First-principles data

BaSrOS in P4/mmm by LDA → hole conductivity effective mass (directional harmonic mean) 1.020 m_e
beta-ZnP2 in P21/c by PBE → hole conductivity effective mass (directional harmonic mean) 0.392 m_e [observed: hole mass = 4.27 m_e (along a, exciton reflectivity and transmission spectra)]
ordered Sn0.5Ge0.5S0.5Se0.5 in Pmc2_1, (001) biaxial strain, ε = -1% by rev-vdW-DF2 → hole conductivity effective mass (directional harmonic mean) 0.328 m_e, E_strained − E_unstrained 1.416 meV atom⁻¹, average in-plane stress (tensile positive) -0.904 GPa
Mg2ZrSiO6 in R3 by RPBE (remark: doubtful) → hole conductivity effective mass (directional harmonic mean) 2.607 m_e
Mg2TiSiO6 in R3 by mBJ (remark: doubtful) → hole conductivity effective mass (directional harmonic mean) 1.944 m_e
MgZnSe2 in Cm, -0.8% biaxial strain in the (100) plane by r2SCAN → hole conductivity effective mass (directional harmonic mean) 0.458 m_e, E_strained − E_unstrained 0.941 meV atom⁻¹, average in-plane stress (tensile positive) -0.725 GPa
PbZn2SeTe2 in Cm by PBEsol → hole conductivity effective mass (directional harmonic mean) 0.457 m_e
MgSnO2 in P4/nmm by r2SCAN → hole conductivity effective mass (directional harmonic mean) 0.912 m_e
LaLuAl2O6 in I-42m, (001) biaxial strain, ε = -1% by PBEsol → hole conductivity effective mass (directional harmonic mean) 0.934 m_e, E_strained − E_unstrained 2.457 meV atom⁻¹, average in-plane stress (tensile positive) -3.615 GPa
HfTiI8 in P2, -0.5% uniaxial strain along [100] by PBE → hole conductivity effective mass (directional harmonic mean) 0.596 m_e
HgZn5Te6 in Cm, -2% biaxial strain in the (100) plane by PBEsol → hole conductivity effective mass (directional harmonic mean) 0.161 m_e, E_strained − E_unstrained 7.611 meV atom⁻¹, average in-plane stress (tensile positive) -2.088 GPa
ordered ZnTe0.5Se0.5 in P3m1 by GLLB-SC → hole conductivity effective mass (directional harmonic mean) 0.264 m_e
wurtzite-stannite MgCu2SiSe4, -3% [100] uniaxial strain by r2SCAN → hole conductivity effective mass (directional harmonic mean) 0.542 m_e, E_strained − E_unstrained 4.589 meV atom⁻¹, uniaxial stress (tension positive) -2.174 GPa
lithium niobate-type zinc metagermanate by PBEsol → hole conductivity effective mass (directional harmonic mean) 2.445 m_e
Zn2HfSiO6 in R3 by PBE → hole conductivity effective mass (directional harmonic mean) 1.323 m_e
ordered Al0.75In0.25Sb0.5As0.5 in Pmm2 by PBE+D3 → hole conductivity effective mass (directional harmonic mean) 0.123 m_e, Hill-averaged shear modulus GH 31.26 GPa, isotropic Young's modulus in the Voigt–Reuss–Hill (VRH) scheme 79.02 GPa, ν (Hill average) 0.264, empirical Vickers hardness estimate 4.720 GPa
Hf2GeSiO8 in I-4, +1% biaxial strain in the (100) plane by PBE → hole conductivity effective mass (directional harmonic mean) 1.450 m_e, E_strained − E_unstrained 2.274 meV atom⁻¹, average in-plane stress (tensile positive) 3.642 GPa
cubic CaTiO3 in Pm-3m by GLLB-SC (remark: doubtful) → hole conductivity effective mass (directional harmonic mean) 1.507 m_e
Cs2AgCuO2 in C2/m by r2SCAN → hole conductivity effective mass (directional harmonic mean) 0.818 m_e
La2ScAlO6 in C2/m by r2SCAN → hole conductivity effective mass (directional harmonic mean) 1.457 m_e
18R-zinc(II) sulfide, -1% [0001] uniaxial strain by PBEsol → hole conductivity effective mass (directional harmonic mean) 0.387 m_e, E_strained − E_unstrained 0.835 meV atom⁻¹, uniaxial stress (tension positive) -1.200 GPa [observed: unstrained ZnS (wurtzite, P63mc): hole mass = 0.6 m_e]
TiSn2S3Se3 in P3m1, (0001) biaxial strain, ε = +2.4% by r2SCAN+rVV10 → hole conductivity effective mass (directional harmonic mean) 0.631 m_e
boron nitride in Fmm2, -1.2% [100] uniaxial strain by LDA (VWN) → hole conductivity effective mass (directional harmonic mean) 0.895 m_e
rocksalt strontia by TPSS → hole conductivity effective mass (directional harmonic mean) 0.855 m_e
ordered Ga0.25Al0.75N in Cm, (001) biaxial strain, ε = -0.5% by r2SCAN → hole conductivity effective mass (directional harmonic mean) 0.694 m_e
GeSi2N4 in Pm, biaxially strained by -3% in the (100) plane, cell otherwise fixed by PBE+D3 → hole conductivity effective mass (directional harmonic mean) 1.133 m_e
CaZrO2I2 in P4mm, at 0.5 GPa by LDA (remark: doubtful) → hole conductivity effective mass (directional harmonic mean) 0.659 m_e
ordered MgBr1.5Cl0.5, 2D sheet by GLLB-SC → hole conductivity effective mass (directional harmonic mean) 0.838 m_e
ordered Hf0.5Ti0.5O2 in Pmn2_1, P = 6 GPa by vdW-DF-C09 → hole conductivity effective mass (directional harmonic mean) 1.901 m_e
RbBe2BO3F2 in R32 by PBEsol → hole conductivity effective mass (directional harmonic mean) 2.511 m_e
Zr3Se2S4 in P-1, (001) biaxial strain, ε = +1% by r2SCAN+D3(BJ) → hole conductivity effective mass (directional harmonic mean) 0.736 m_e, E_strained − E_unstrained 2.155 meV atom⁻¹, average in-plane stress (tensile positive) 1.494 GPa
Al2SeS, sheet, -1% biaxial strain in its plane by PBE → hole conductivity effective mass (directional harmonic mean) 2.568 m_e, E_strained − E_unstrained 1.911 meV atom⁻¹, average in-plane stress σ2D (+ tensile, − compressive) -1.017 N/m